{"formula": "nickel platinum fluoride (NiPtF6)", "sg": "R-3, no. 148", "case": "(10-10) biaxial strain, ε = +0.75%", "xc": "r2SCAN+rVV10", "maximum local spin moment [Bohr magnetons]": 1.733, "strain energy [meV/atom]": 0.423, "average in-plane stress (tensile positive) [GPa]": 0.793}
{"formula": "intermetallic CePtIn3", "sg": "I4mm, no. 107", "xc": "PBEsol", "maximum local spin moment [Bohr magnetons]": 0.659}
{"formula": "perovskite RuYO3", "case": "(010) biaxial strain, ε = +0.8%", "xc": "HSE06", "maximum local spin moment [Bohr magnetons]": 0.698, "strain energy [meV/atom]": 1.763, "average in-plane stress (tensile positive) [GPa]": 3.098, "experiment": "unstrained RuYO3 (Pnma): ordered moment 0.33 μB (for Ru, 1.7 K, neutron powder diffraction)"}
{"formula": "MnCs2F2Cl4", "sg": "I4/mmm, no. 139", "xc": "HSE06", "maximum local spin moment [Bohr magnetons]": 2.833}
{"formula": "magnesium vanadium oxide (MgVO2)", "sg": "C2/m, no. 12", "xc": "MGGAC", "maximum local spin moment [Bohr magnetons]": 2.533}
{"formula": "Sr2MnSnO6", "sg": "I4/m", "case": "on the lattice of Sr2TiSnO6", "xc": "r2SCAN", "maximum local spin moment [Bohr magnetons]": 2.678}
{"formula": "1T-vanadium ditelluride", "case": "(0001) biaxial strain, ε = -1.5%", "xc": "HSE12s", "maximum local spin moment [Bohr magnetons]": 1.958}
{"formula": "NiC2N2S2", "sg": "C2/m, no. 12", "xc": "HSE06", "maximum local spin moment [Bohr magnetons]": 1.569, "experiment": "ordered moment 1.75 μB (for Ni, 1.5 K, neutron powder diffraction)"}
{"formula": "titanium vanadium molybdenum oxide (TiV2MoO6)", "sg": "R3, no. 146", "xc": "PBEsol+SOC", "maximum local spin moment [Bohr magnetons]": 1.670, "largest single-atom μ_orb (magnitude) [Bohr magnetons]": 0.028}
{"formula": "MoCs2OF5", "sg": "I4mm, no. 107", "case": "(001) biaxial strain, ε = -2.4%", "xc": "PBEsol", "maximum local spin moment [Bohr magnetons]": 0.505, "strain energy [meV/atom]": 1.785, "average in-plane stress (tensile positive) [GPa]": -0.583}
{"formula": "MnO (manganese monoxide)", "sg": "Cmc21, no. 36", "xc": "LDA", "maximum local spin moment [Bohr magnetons]": 3.876, "experiment": "MnO (Fm-3m): ordered moment 5 μB (for Mn, neutron diffraction)"}
{"formula": "zirconium manganese oxide (ZrMn2O6)", "sg": "P-31m, no. 162", "xc": "r2SCAN0", "remark": "not the ground state", "maximum local spin moment [Bohr magnetons]": 2.934}
{"formula": "Sr2CrNbO6", "sg": "C2/m", "case": "at 6 GPa", "xc": "HSE06", "remark": "not the ground state", "maximum local spin moment [Bohr magnetons]": 2.525}
{"formula": "Ni2SiO4 (nickel(II) orthosilicate)", "sg": "Fd-3m, no. 227", "xc": "AM05", "maximum local spin moment [Bohr magnetons]": 1.540, "experiment": "Ni2SiO4 (Pnma): ordered moment 2.08 μB (for Ni, the larger of two sites' moments, at 2 K, by neutron diffraction, on a powder)"}
{"formula": "Ba2HoSbO6", "sg": "Fm-3m", "case": "-1.5% biaxial strain in the (001) plane", "xc": "r2SCAN", "remark": "not the ground state", "maximum local spin moment [Bohr magnetons]": 3.904, "strain energy [meV/atom]": 7.019, "average in-plane stress (tensile positive) [GPa]": -5.179}
{"formula": "ZrVI6", "sg": "P-31m", "xc": "PBEsol+SOC", "remark": "not the ground state", "maximum local spin moment [Bohr magnetons]": 2.382, "largest single-atom μ_orb (magnitude) [Bohr magnetons]": 0.018}
{"formula": "MnMg4Se2Te3", "sg": "Imm2, no. 44", "case": "in the Cd4MnSe2Te3 lattice", "xc": "LDA", "maximum local spin moment [Bohr magnetons]": 4.247}
{"formula": "intermetallic Mn2CoAl", "sg": "F-43m, no. 216", "case": "(110) biaxial strain, ε = +1.5%", "xc": "PBEsol", "remark": "doubtful", "maximum local spin moment [Bohr magnetons]": 2.481, "strain energy [meV/atom]": 6.236, "average in-plane stress (tensile positive) [GPa]": 5.725}
{"formula": "LaY5Mo2O12", "sg": "P1", "xc": "WC", "maximum local spin moment [Bohr magnetons]": 2.342}
{"formula": "calcium vanadium oxide (Ca3VO4)", "sg": "Cmmm, no. 65", "xc": "MS2", "remark": "not the ground state", "maximum local spin moment [Bohr magnetons]": 2.565}
{"formula": "NaCrTiS4", "sg": "Cm", "xc": "HLE17", "maximum local spin moment [Bohr magnetons]": 3.280}
{"formula": "zinc rhodium fluoride (ZnRhF6)", "sg": "R-3, no. 148", "case": "+2.4% biaxial (0001) strain at constant perpendicular cell length", "xc": "r2SCAN+rVV10", "maximum local spin moment [Bohr magnetons]": 0.643}
{"formula": "MgMo2Se4", "sg": "Fd-3m", "xc": "HISS", "remark": "not the ground state", "maximum local spin moment [Bohr magnetons]": 2.550}
{"formula": "MnK2Cl4Br2", "sg": "I4/mmm, no. 139", "xc": "r2SCAN+rVV10", "maximum local spin moment [Bohr magnetons]": 3.123}
{"formula": "manganese zinc cobalt selenide (MnZnCo2Se4)", "sg": "P-42m, no. 111", "xc": "HSE06", "maximum local spin moment [Bohr magnetons]": 4.436, "ΔH_mix relative to MnCo3Se4 (P-43m) and MnZn3Se4 (P-43m) [meV/atom]": -4.735}
{"formula": "strontium nickel phosphide (SrNiP)", "sg": "P-6m2, no. 187", "case": "in the SrPtP lattice", "xc": "HSE06", "remark": "doubtful", "maximum local spin moment [Bohr magnetons]": 0.152}
{"formula": "magnesium vanadium oxide (Mg2V3O8)", "sg": "P63mc, no. 186", "xc": "PBEsol", "maximum local spin moment [Bohr magnetons]": 0.765}
{"formula": "MoSeTe", "sg": "P-3m1, no. 164", "case": "in the ZrSeTe lattice", "xc": "HISS", "maximum local spin moment [Bohr magnetons]": 2.358}
{"formula": "TaIrCoAl", "sg": "R3m", "xc": "HISS", "maximum local spin moment [Bohr magnetons]": 1.854}
{"formula": "gadolinium copper oxide (GdCuO2)", "sg": "P63/mmc, no. 194", "case": "pressure: 4.5 GPa", "xc": "PBEsol", "maximum local spin moment [Bohr magnetons]": 6.832}
{"formula": "Ba2FeTaO6", "sg": "Fm-3m", "xc": "LDA", "remark": "not the ground state", "maximum local spin moment [Bohr magnetons]": 3.873}
{"formula": "CoGe2I6", "sg": "C2/m, no. 12", "xc": "HSE06", "maximum local spin moment [Bohr magnetons]": 2.662}